Simulation summary

Within LDA, CdIn2SiAs4 (I-42m) (remark: doubtful: it includes the strain energy of another functional's geometry) is found to have an E_f of -0.1 eV/atom.
Within r2SCAN, V2MoO8 (Cmm2) (under biaxial strain of -1% in the (001) plane) is found to have a cell volume per atom of 13 Å3/atom. In experiments on unstrained V2MoO8 (Cmm2), the volume is 13.18 Å³/atom (diffraction).
AgCu5 (P4/mmm) (under uniaxial strain of -0.75% in the [110] direction) was studied in EAM (force field), where its cell volume per atom equals 13 Å3/atom.
PtTiNb2S8 (P3m1) was studied in GFN1-xTB (tight binding) (remark: doubtful: it relaxed to a cell whose proportions differ from the given one's by over 8%), where its cell volume per atom equals 16 Å3/atom.
CrNiP (P-62m) was studied in SCAN+rVV10, where its net magnetic moment μ equals 1.0 μB/atom. Experiment gives CrNiP (Pnma) a net moment of 0.272 μB/atom (with 9.7% by weight of a second CrNiP phase, at 4.2 K, from an Arrott plot of magnetisation, on a polycrystal).
ordered Sc0.25Al0.75N (Amm2) (at a pressure of 8 GPa) was studied in PBEsol, where its cell volume per atom equals 11 Å3/atom.
ZrHfS3Te (P3m1) (+1% biaxial strain in the (0001) plane) was studied in r²SCAN+rVV10 (remark: without LO-TO splitting), where its ω_max(Γ) equals 316 cm^-1.
Within HSE06, Li2Na2HfTe4 (C222) (remark: doubtful) is found to have a reciprocal of the direction-averaged inverse hole effective mass of 2.693 m0.
Within r2SCAN, Zn2AlNO2 (Cmc21) is found to have a calculated bandgap of 2.3 eV.
Within optB86b-vdW, Na2Cd2SSe2 (C2/m) (remark: doubtful: it includes the strain energy of another functional's geometry) is found to have an E_f of -0.8 eV/atom.
Within r²SCAN+SOC, Ti3WAl4 (C2/m) is found to have a calculated bandgap of 0.0 eV.
Sr2ZrAlO6 (Fm-3m) (in the unit cell of Sr2TiAlO6) was studied in HSE06, where its calculated bandgap equals 0.0 eV.
Within r2SCAN, ordered In0.5Ga0.5P0.5Sb0.5 (R3m) is found to have a cell volume per atom of 27 Å3/atom.
Within r2SCAN, CsCl2 (I4/mmm) is found to have a lowest optical-branch frequency at the BZ center (negative for an imaginary mode) of 21.41 cm^-1, a mean electronic dielectric constant ε∞ of 2.966, a polarization-averaged long-wavelength refractive index of 1.722 and a linear birefringence (e-ray index minus o-ray index) of 0.633.
Within PET-OMat-S (machine-learned potential), K2NaLiZn2Te4 (C222) is found to have a Voigt–Reuss–Hill shear modulus of 5.97 GPa, a Hill Young's modulus EH of 16.11 GPa, a largest normal-mode wavenumber at the simulation cell's Brillouin-zone center of 321.4 cm^-1, a mixing enthalpy with respect to I-4m2 KLiZnTe2 and I-4m2 KNaZnTe2 of 0.196 meV atom⁻¹, a Hill-averaged Poisson ratio of 0.349 and a polycrystalline longitudinal elastic wave velocity vl of 2.533 km/s.
GaSb (under biaxial strain of +1% in the (001) plane) was studied in HSE06, where its calculated direct band gap equals 0.632 eV, its strain energy per atom equals 1.446 meV atom⁻¹ and its mean in-plane normal stress in the tension-positive convention equals 0.904 GPa. In experiments on unstrained GaSb (sphalerite, F-43m), the band gap is 0.72 eV.